Crystal	Space group	Case	experimental value	Method	Remark	Result
SnGe7C2	I-4m2	-	-	GFN1-xTB (tight binding)	-	calculated E_g 0.00 eV
InCuCl4	I-4, No. 82	-	-	vdW-DF3-opt2	-	calculated E_g 1.04 eV
MoV2Nb2Ta	Cmmm, No. 65	-	-	MACE-MPA-0 (machine-learned potential)	-	shear modulus (VRH average) 49.78 GPa; polycrystalline Young's modulus (Hill) 137.8 GPa; Poisson's ratio ν_H in the Hill approximation 0.384; longitudinal wave velocity of the polycrystalline aggregate 5.244 km s⁻¹; speed of sound (shear waves, polycrystal) 2.276 km s⁻¹; elastic-constant Debye temperature T_D 302.1 K
ferroelectric NaNO2	-	-	volume 13.92 Å³/atom (diffraction)	r2SCAN	-	average volume per atom 12.8 Å³ per atom
Nb2Co3NiSi4	C222	-	-	PBEsol	-	calculated density 7.076 g/cc; mean distance to the closest neighbouring atom 2.315 angstrom; lattice constant a 5.054 angstrom; b-axis length 9.801 angstrom; lattice parameter c 5.057 angstrom; average nearest-neighbor distance around Ni (CN = 4) 2.220 angstrom
Ga5As4Sb	Imm2	on the lattice of Al5As4Sb	-	r2SCAN	-	minimum optical phonon frequency ω_min at the Γ point (imaginary modes negative) 58.01 cm^-1
Mo5Nb3	P-4m2, No. 115	-	-	r2SCAN	-	average volume per atom 16.4 Å³ per atom
Cd4HgSTe4	R3m, No. 160	-	-	PET-MAD-S 1.6 (machine-learned potential)	without LO-TO splitting	ω_max(Γ) 259 cm^-1
In4As2PSb	I-4, No. 82	ε_biax = -1% in the (001) plane	-	PET-MAD-S 1.6 (machine-learned potential)	-	average volume per atom 29.0 Å³ per atom
NbO2	Pa-3, No. 205	-	-	r2SCAN	-	density of states N(E) averaged over approximately E_F ± 0.4 eV 0.800 states/eV per atom; maximum zone-centre vibrational frequency of the computational cell 543.6 cm^-1
W4STe7	P3m1	-	-	rVV10	-	minimum optical phonon frequency ω_min at the Γ point (imaginary modes negative) 13.93 cm^-1
Hg3MgTe4	P-43m, No. 215	-	-	PET-MAD-S 1.6+D3(BJ) (machine-learned potential)	-	average volume per atom 34.4 Å³ per atom
OsSrLi2O6	Fm-3m, No. 225	-	-	PBEsol	without LO-TO splitting	ω_max(Γ) 872 cm^-1
AlOsMoLi	F-43m, No. 216	-	-	r2SCAN+SOC	-	average volume per atom 13.8 Å³ per atom
LiNa2	Cmcm, No. 63	-	-	r2SCAN	-	average volume per atom 32.1 Å³ per atom
Sn2Be2P3Sb	C2, No. 5	-	-	TASK	-	m_e* 0.32 m_0
Be2Cd2S3Se	R3m, No. 160	uniaxially strained by -1% along [1-100]	-	r2SCAN	-	total (electronic + ionic) dielectric constant 9.1
CdZnMg2O4	I-4, No. 82	-	-	TPSSh	-	calculated E_g 2.44 eV
Sn2MoHfS8	C2/m, No. 12	at a pressure of 2 GPa	-	r2SCAN	-	minimum optical phonon frequency ω_min at the Γ point (imaginary modes negative) -57.76 cm^-1
Al4InPAs4	R3m, No. 160	uniaxially strained by -0.75% along [0001]	-	r2SCAN	without LO-TO splitting	ω_max(Γ) 441 cm^-1
HgCu2LaSi	I4mm, No. 107	-	-	optB86b-vdW	doubtful: it includes the strain energy of another functional's geometry	formation energy -0.38 eV per atom
Sr2LiNa3O4	Cm, No. 8	-	-	PBEsol	-	average nearest-neighbor distance around Na (CN = 7) 2.508 angstrom; average nearest-neighbor distance around Li (CN = 7) 2.496 angstrom
Ga2CaSe2Te2	Cccm, No. 66	-	-	PBE0	-	calculated smallest direct gap 2.622 eV
SnZnZrCd	Pmmm, No. 47	-	-	r2SCAN	-	density of states N(E) averaged over approximately E_F ± 0.2 eV 0.321 states/eV per atom; Fermi-surface average of v_F 7.138 10⁵ m/s; direction-averaged Drude plasma frequency 5.294 eV; directionally averaged resistivity–mean free path product 16.31 10⁻¹⁶ Ω m²